With LDA, we obtain for monoclinic S4SnZr (P2/m) (remark: doubtful) a polycrystalline shear modulus in the Voigt-Reuss-Hill approximation of 25.47 GPa, an isotropic Young's modulus in the Voigt–Reuss–Hill (VRH) scheme of 64.20 GPa and a Hill-averaged Poisson ratio of 0.261.
With MEAM (force field), we obtain for Fe2CoNi (P4/mmm) a polycrystalline shear modulus in the Voigt-Reuss-Hill approximation of 57.42 GPa, an isotropic Young's modulus in the Voigt–Reuss–Hill (VRH) scheme of 156.9 GPa, an elastic stiffness constant C11 of 211.6 GPa, an elastic stiffness constant C12 of 191.9 GPa, an elastic stiffness constant C13 of 183.6 GPa and an elastic stiffness constant C33 of 226.5 GPa.
With PET-MAD-S 1.6 (machine-learned potential), we obtain for tetragonal Ag2AlGaSe4 (I-4) a polycrystalline shear modulus in the Voigt-Reuss-Hill approximation of 17.86 GPa, an isotropic Young's modulus in the Voigt–Reuss–Hill (VRH) scheme of 48.23 GPa, an elastic stiffness constant C11 of 72.53 GPa, an elastic stiffness constant C12 of 47.29 GPa, an elastic stiffness constant C13 of 45.89 GPa and an elastic stiffness constant C33 of 62.56 GPa.
With SevenNet-0 (machine-learned potential), we obtain for rhombohedral Ga2InS6Sc (R3) a polycrystalline shear modulus in the Voigt-Reuss-Hill approximation of 21.05 GPa, an isotropic Young's modulus in the Voigt–Reuss–Hill (VRH) scheme of 57.70 GPa, an elastic stiffness constant C11 of 114.3 GPa, an elastic stiffness constant C12 of 69.69 GPa, an elastic stiffness constant C13 of 50.48 GPa and an elastic stiffness constant C33 of 104.7 GPa.
Calculations on B8 BeTe with PBE (remark: doubtful) yield a polycrystalline shear modulus in the Voigt-Reuss-Hill approximation of 47.52 GPa and an isotropic Young's modulus in the Voigt–Reuss–Hill (VRH) scheme of 122.8 GPa.
With PBE+SOC, we obtain for cubic PtSiTi (F-43m) a polycrystalline shear modulus in the Voigt-Reuss-Hill approximation of 69.43 GPa, an isotropic Young's modulus in the Voigt–Reuss–Hill (VRH) scheme of 182.8 GPa, an elastic stiffness constant C11 of 228.3 GPa, an elastic stiffness constant C12 of 134.7 GPa and an elastic stiffness constant C44 of 90.46 GPa.
With PET-OMAD-S (machine-learned potential), we obtain for orthorhombic GeHfSiTi (Pmm2) a polycrystalline shear modulus in the Voigt-Reuss-Hill approximation of 46.96 GPa and an isotropic Young's modulus in the Voigt–Reuss–Hill (VRH) scheme of 125.0 GPa.
Calculations on cubic PbSi (F-43m) with PBE yield a polycrystalline shear modulus in the Voigt-Reuss-Hill approximation of 25.17 GPa, an isotropic Young's modulus in the Voigt–Reuss–Hill (VRH) scheme of 62.58 GPa, an elastic stiffness constant C11 of 63.56 GPa, an elastic stiffness constant C12 of 29.16 GPa and an elastic stiffness constant C44 of 32.48 GPa.
With SevenNet-l3i5 (machine-learned potential), we obtain for CsLuCl4 (R-3m) a polycrystalline shear modulus in the Voigt-Reuss-Hill approximation of 7.35 GPa, an isotropic Young's modulus in the Voigt–Reuss–Hill (VRH) scheme of 19.85 GPa, an elastic stiffness constant C11 of 35.04 GPa, an elastic stiffness constant C12 of 28.19 GPa, an elastic stiffness constant C13 of 12.97 GPa and an elastic stiffness constant C33 of 27.62 GPa.
With PET-OMAD-S (machine-learned potential), we obtain for Li2Ga5 (P4/mbm) a polycrystalline shear modulus in the Voigt-Reuss-Hill approximation of 19.65 GPa, an isotropic Young's modulus in the Voigt–Reuss–Hill (VRH) scheme of 51.97 GPa, an elastic stiffness constant C11 of 80.70 GPa, an elastic stiffness constant C12 of 39.63 GPa, an elastic stiffness constant C13 of 29.21 GPa and an elastic stiffness constant C33 of 81.31 GPa.
With MACE-MPA-0 (machine-learned potential), we obtain for cristobalite-type BO4P (I-4) a polycrystalline shear modulus in the Voigt-Reuss-Hill approximation of 60.91 GPa, an isotropic Young's modulus in the Voigt–Reuss–Hill (VRH) scheme of 134.2 GPa, an elastic stiffness constant C11 of 154.6 GPa, an elastic stiffness constant C12 of -45.28 GPa, an elastic stiffness constant C13 of 41.23 GPa and an elastic stiffness constant C33 of 148.2 GPa.
With MACE-MPA-0 (machine-learned potential), we obtain for orthorhombic CoFe2Pd (Pmmm) a polycrystalline shear modulus in the Voigt-Reuss-Hill approximation of 48.23 GPa and an isotropic Young's modulus in the Voigt–Reuss–Hill (VRH) scheme of 132.3 GPa.
With PET-OMAD-S (machine-learned potential), we obtain for orthorhombic C3PbSi3Sn (Pmm2) a polycrystalline shear modulus in the Voigt-Reuss-Hill approximation of 77.97 GPa and an isotropic Young's modulus in the Voigt–Reuss–Hill (VRH) scheme of 192.8 GPa.
Calculations on cubic CaHf2O6Sr (Fm-3m) with MACE-MPA-0 (machine-learned potential) yield a polycrystalline shear modulus in the Voigt-Reuss-Hill approximation of 94.28 GPa, an isotropic Young's modulus in the Voigt–Reuss–Hill (VRH) scheme of 238.1 GPa, an elastic stiffness constant C11 of 341.5 GPa, an elastic stiffness constant C12 of 80.24 GPa, an elastic stiffness constant C44 of 75.62 GPa and a Hill-averaged Poisson ratio of 0.263.
Calculations on orthorhombic O4TaY (Cmmm) with SevenNet-l3i5 (machine-learned potential) yield a polycrystalline shear modulus in the Voigt-Reuss-Hill approximation of 72.21 GPa and an isotropic Young's modulus in the Voigt–Reuss–Hill (VRH) scheme of 190.0 GPa. In the lab, O4TaY (P2/c) shows a Young's modulus of 182 GPa (film, nanoindentation).
Calculations on tetragonal CdO4Zn3 (P-4m2) with PET-OMat-S (machine-learned potential) yield a polycrystalline shear modulus in the Voigt-Reuss-Hill approximation of 32.93 GPa, an isotropic Young's modulus in the Voigt–Reuss–Hill (VRH) scheme of 90.36 GPa, an elastic stiffness constant C11 of 177.8 GPa, an elastic stiffness constant C12 of 66.16 GPa, an elastic stiffness constant C13 of 107.2 GPa and an elastic stiffness constant C33 of 143.2 GPa.